DFT results

Within PET-OMAD-S (machine-learned potential), Mg3Zn2CdS3Se3 (P31m) (+1.2% uniaxial strain along [0001]) is found to have an E(ε) − E(0) of 0.638 meV atom⁻¹ and a uniaxial normal stress (compression negative) of 0.764 GPa.
tetragonal Cd3F2Br4 (I4/mmm) was studied in r²SCAN (remark: doubtful), where its harmonic average of the effective mass of holes over crystal directions equals 1.391 m₀.
cubic PbZrO3 (Pm-3m) (optimization started from an orthorhombic Pmmm cell) was studied in LDA, where its E − E(Pm-3m) equals 0.00 meV atom⁻¹.
Within MACE-MPA-0 (machine-learned potential), trigonal Ge2SiC3 (P3m1) is found to have an atomic volume of 12.2 Å³ per atom.
Within GGA-PBE, BaSrMnSnO6 (P3m1) is found to have a largest on-site spin moment of 2.755 Bohr magnetons.
Within SevenNet-l3i5 (machine-learned potential), rhombohedral BiRuO3 (R3c) (sheared by +6.75% between the [0001] and [1-100] axes) is found to have an E(ε) − E(0) of 9.978 meV atom⁻¹ and a shear stress τ of 3.653 GPa.
trigonal TiO2 (P3221) (-0.8% (0001) biaxial strain) was studied in GFN1-xTB (tight binding), where its atomic volume equals 16.9 Å³ per atom. When unstrained TiO2 (P42/mnm) is measured, the volume is 10.41 Å³/atom (diffraction).
trigonal VHf3S4Se4 (P-3m1) was studied in PBE+D3(BJ), where its atomic volume equals 21.7 Å³ per atom.
Hf2Al3C4 (P63/mmc) was studied in SevenNet-l3i5 (machine-learned potential), where its formation enthalpy equals -0.57 eV per atom.
Within r²SCAN, alpha-Sn (Fd-3m) is found to have an atomic volume of 35.4 Å³ per atom. As measured, Sn (Fd-3m) has a volume of 34.19 Å³/atom (diffraction).
trigonal ordered Al0.5Ga0.5N (P3m1) (-1% (11-20) biaxial strain) was studied in GW (G0W0@PBE), where its computed energy band gap equals 4.41 eV.
Within PET-MAD-S 1.6 (machine-learned potential), hexagonal WPb2 (P6222) (-2% (0001) biaxial strain) is found to have an atomic volume of 21.6 Å³ per atom.
monoclinic BaSrPd4Bi4 (C2/m) was studied in r²SCAN, where its density of states N(E) averaged over approximately E_F ± 0.2 eV equals 0.498 states/eV per atom.
Within r²SCAN, orthorhombic LiNi2Cu3F12 (Cmmm) is found to have a largest on-site spin moment of 1.720 Bohr magnetons.
Within rev-vdW-DF2, a sheet of GeSb2Se2Te2 (+1.2% biaxial strain in its plane) is found to have a computed energy band gap of 0.34 eV.
Within WC, ScNiBi (F-43m) (on the lattice of ScNiSb) is found to have a bulk elastic modulus of 136 GPa.